crystal; symmetry; case; method; calculated direct gap Eg,dir [eV]; observed
CdZnS2; P-4m2; +1.5% biaxial strain in the (001) plane; PBE+D3; 1.518; -
alpha-quartz SiO2; P3221; -; r2SCANh; 7.709; SiO2 (P42/mnm): optical gap = 8.75 eV (single crystal, 290 K, optical absorption threshold)
half-Heusler SnPdZr; -; (111)-plane biaxial strain: +0.75%; GW (G0W0 from PBE); 1.517; -
InLuN2; P3m1, #156; constrained to the ScInN2 lattice; PBE; 1.468; -
LiAgSO4; P6_3, #173; -; PBEsol+D3; 2.741; -
Zn2MgO3; I-4m2, #119; (100)-plane biaxial strain: -0.5%; HSE06@PBE; 3.248; Zn2MgO3 (alloy, P63mc): band gap = 3.99 eV (film, optical transmission)
SiGe2N4; I-42d, #122; (001)-plane biaxial strain: -1.5%; r2SCAN+D3(BJ); 3.493; -
zinc telluride; -; -; HSE06@PBE; 1.900; band gap = 2.25 eV (zinc blende)